Au2CuZrTe4 [Fmm2] was studied in DFT-r2SCAN, where its atomic volume equals 30.4 Å^3/atom.
Cs2TiF6 [Fm-3m] was studied in DFT-HSE06, where its atomic volume equals 21.6 Å^3/atom. As measured, Cs2TiF6 (P-3m1) has a volume of 18.59 Å³/atom (295 K, diffraction).
Within EAM (force field), orthorhombic Pd$_5$Au [Cmmm] is found to have an atomic volume of 15.1 Å^3/atom.
orthorhombic FeCoNi$_4$ [Pmm2] was studied in DFT-PBEsol, where its atomic volume equals 10.5 Å^3/atom.
Ir3S2Te4 [C2/m] was studied in DFT-r2SCAN, where its atomic volume equals 21.6 Å^3/atom.
Within DFT-PBEsol, orthorhombic Cr$_3$CN [Cmcm] is found to have an atomic volume of 8.6 Å^3/atom.
Within DFT-PBEsol, tetragonal Hf$_3$Zn$_2$In [P4/mmm] is found to have an atomic volume of 18.5 Å^3/atom.
orthorhombic Sc$_3$RuGa$_2$Al$_2$Zn [Amm2] was studied in HISS, where its atomic volume equals 17.5 Å^3/atom.
orthorhombic Bi$_2$O$_2$S [Pnnm] was studied in DFT-r2SCAN, where its atomic volume equals 18.1 Å^3/atom.
Within DFT-PBEsol, cubic MgNbRuNi [F-43m] is found to have an atomic volume of 14.4 Å^3/atom.
Within MACE-MPA-0 (machine-learned potential), monoclinic In$_3$SbS$_6$ [P2$_1$/m] is found to have an atomic volume of 25.2 Å^3/atom.
Ti2Ru3BiSb [Cm] was studied in PET-OMAD-S+D3(BJ) (machine-learned potential), where its atomic volume equals 16.4 Å^3/atom.